Computed values

With r2SCAN meta-GGA, we obtain for Zn2SnGeAs4 (I-4) a formation energy of -0.24 eV/atom.

Calculations on Sr2Al3 (Fdd2) (on the lattice of Ca2Al3) with HSE06 hybrid DFT yield a computed band gap of 0.00 eV.

Experiment gives Mg2GeO4 (Fd-3m) at ambient pressure a highest zone-centre phonon of 777 cm⁻¹ (powder, Raman). With rigid-ion Morse (force field), we obtain for γ-Mg2GeO4 (under an applied pressure of 6 GPa) (remark: without LO-TO splitting) a highest zone-center phonon frequency of 913 cm-1.

Calculations on CuGa3As2Te2 (P-4m2) with DFT-LDA yield a bulk modulus of 64 GPa.